DFT results

NiPt [P4/mmm], on the lattice of NiFe by GGA-PBE -> DOS within ~0.2 eV of EF 1.542 states/eV per atom, avg. Fermi velocity vF 3.261 10⁵ m/s, near-EF spin polarization -18.88 %, highest spin moment of any atom 0.379 Bohr magnetons [measured: unstrained Ni0.5Pt0.5 (alloy, Fm-3m): ordered moment 0.28 μB (for Ni, magnetic diffuse neutron scattering)]
V2N (vanadium nitride) [I41/amd], same cell size and shape as Mo2N by r²SCAN -> DOS within ~0.2 eV of EF 1.010 states/eV per atom
α-Si3N4, biaxially strained by +0.8% in the (0001) plane by GFN1-xTB (tight binding) -> cell volume per atom 11.5 Å³/atom [measured: unstrained Si3N4 (P31c): volume 10.49 Å³/atom (diffraction)]
ScAlN2 [I41/amd], -0.8% biaxial strain in the (001) plane by GGA-PBEsol -> unit cell dimension a 4.315 Å, c 8.401 Å, calculated density 4.245 g/cc, average nearest-neighbor distance 2.046 Å, shortest bond length from N to its first coordination sphere 2.008 Å, longest N bond length in the first coordination shell 2.192 Å
Cu2InGaO4 (copper indium gallium oxide) [P-3m1], biaxially strained by +1.2% in the (0001) plane by MACE-MPA-0 (machine-learned potential) -> energy difference ΔE with respect to the unstrained lattice 2.477 meV/atom, mean in-plane stress (negative in compression) 2.521 GPa
SrAl2TiO6 (strontium aluminum titanium oxide) [Imm2], under 3 GPa pressure by GGA-PBE -> cell volume per atom 10.2 Å³/atom
WVS4 (tungsten vanadium sulfide) [P-6m2] by PBE+D3(BJ) -> cell volume per atom 16.9 Å³/atom
GaNbSe2Te2 [P-6m2] by vdW-DF-cx -> DOS within ~0.2 eV of EF 1.136 states/eV per atom
In3Al2GaS6 (indium aluminum gallium sulfide), isolated sheet by GGA-PBEsol (remark: doubtful) -> electron affinity 4.60 eV
CuY3S3TeSe [P-6] by GGA-PBE (remark: doubtful) -> orientationally averaged effective hole mass (harmonic average) 2.081 m0
CsSbNb2O7 [P4/mmm] by MACE-MPA-0 (machine-learned potential) (remark: without LO-TO splitting) -> maximum zone-center phonon frequency (no LO-TO splitting) 867 cm-1
AlPNAs [P-6m2] by vdW-DF-cx (remark: without LO-TO splitting) -> maximum zone-center phonon frequency (no LO-TO splitting) 462 cm-1
RbLiF2 [C2/c], -1% uniaxial strain along [100] by HSE06@PBE -> theoretical electronic band gap 8.67 eV
SiWO5 [I4mm], under 10 GPa pressure by GGA-PBEsol -> cell volume per atom 14.0 Å³/atom
KLaZr2O6 (potassium lanthanum zirconium oxide) [Pmm2] by MACE-MPA-0 (machine-learned potential) -> lowest q = 0 optical phonon frequency ν_opt (minus sign if imaginary) 48.96 cm-1
covellite CuS [P63/mmc] by GGA-PBEsol -> DOS within ~0.4 eV of EF 0.297 states/eV per atom
CdZnSe2 (cadmium zinc selenide) [P-3m1] by rev-vdW-DF2 -> electron band mass 0.11 m0
Mo2Se3Te [Imm2], +1.5% biaxial strain in the (010) plane by PET-MAD-S 1.6+D3(BJ) (machine-learned potential) -> cell volume per atom 22.4 Å³/atom
hexagonal close-packed Rh, under 1.5 GPa pressure by MEAM (force field) -> lowest q = 0 optical phonon frequency ν_opt (minus sign if imaginary) 172.4 cm-1
beta-Ge3N4 [P63/m] by LDA -> calculated density 5.302 g/cc, average nearest-neighbor distance 1.831 Å, unit cell dimension a 8.029 Å, c 3.073 Å, shortest distance between germanium and a neighbouring atom 1.829 Å [measured: a = 8.028, c = 3.077 Å (β); Ge3N4 (rhombohedral, R-3): density 5.25 g/cm³ (pycnometry)]
ZrSnS4 (zirconium tin sulfide), isolated sheet, same cell size and shape as ZrSnSe4 by revPBE -> electron affinity 6.19 eV
Zr-Cu-Al compound ZrCuAl2 [P4/nmm] by PET-OMat-S (machine-learned potential) (remark: without LO-TO splitting) -> maximum zone-center phonon frequency (no LO-TO splitting) 320 cm-1
GeSi2C2Sn [Imm2] by GGA-PBEsol -> DOS within ~0.2 eV of EF 0.255 states/eV per atom
Co-Cu compound CoCu3 [Cmmm], uniaxially strained by +3% along [100], zero transverse strain by GGA-PBEsol -> magnetic moment 0.34 Bohr magnetons per atom